DFT results

When WAu3 (P6_3/mmc, hexagonal) is calculated with r²SCAN, the ρ is 18.86 g cm⁻³, the mean distance to the closest neighbouring atom is 2.805 angstrom, the lattice constant a is 5.899 angstrom, the unit cell dimension c is 4.529 angstrom and the ⟨dNN⟩ (Au site, 12-fold coordination) is 2.896 angstrom.

We ran MACE-MPA-0 (machine-learned potential) on Fe2TiO4 (Fd-3m) and found that its volume per atom is 11.8 A^3/atom. Experiment gives it a volume of 11.14 Å³/atom (diffraction).

When ZrTiTe4 (P2/m, monoclinic) (-1.2% (100) biaxial strain) is calculated with HSE06+D3(BJ) (remark: doubtful: the average over energy may be far from the value at the Fermi level itself, and can even change the other way), the density of states within about 0.2 eV of the Fermi energy is 0.208 states/eV per atom.

When Co7Cu (Imm2, orthorhombic) is calculated with MACE-MPA-0 (machine-learned potential), the bulk modulus is 187 GPa.

We ran WC on NaPbLaBr6 (P3, trigonal) and found that its theoretical VBM–CBM gap is 3.11 eV.

We ran GGA-PBEsol on lanthanum monogermanide (LaGe) (Cmcm, orthorhombic) and found that its volume per atom is 25.8 A^3/atom. Measurements on it find a volume of 26.46 Å³/atom (diffraction).

We ran GGA-PBEsol on Na3Mn2BiO6 (C2) (remark: doubtful) and found that its direction-averaged hole mass mh (harmonic mean) is 1.833 mₑ.

We ran DFT-LDA on MnPtPdSn (F-43m, cubic) (pressure: 4 GPa) and found that its theoretical VBM–CBM gap is 0.00 eV.

When Mn5Co6Cd (Cmmm) is calculated with SevenNet-l3i5 (machine-learned potential), the frequency of the lowest Γ-point optical mode (negative values denote imaginary frequencies) is 27.80 cm-1.

We ran r²SCAN on In4Ga3P5Bi2 (R3m, rhombohedral) and found that its heat of formation is -0.04 eV atom⁻¹.

When LaPd3B (Pm-3m, cubic) is calculated with PBEsol+SOC, the density of states within about 0.2 eV of the Fermi energy is 0.865 states/eV per atom.

We ran GGA-PBEsol on Sn3InO (Cmcm, orthorhombic) and found that its volume per atom is 22.0 A^3/atom.